Computed values

Q: What does HSE12s give for Ir₄Mn₅ [I4/mmm] (remark: not the ground state; doubtful)?
A: The volume is 15 Å³ per atom.

Q: What does DFT-PBEsol give for In₅IrYb [P4/mmm]?
A: The volume is 22 Å³ per atom.
Experiment gives it a volume of 22.57 Å³/atom (diffraction).

Q: What does DFT-PBEsol give for SnNi₅ [C2/m] (ferromagnetic)?
A: The volume is 12 Å³ per atom.

Q: What does DFT-PBEsol give for Sn₂KAs₂ [R-3m]?
A: The volume is 28 Å³ per atom.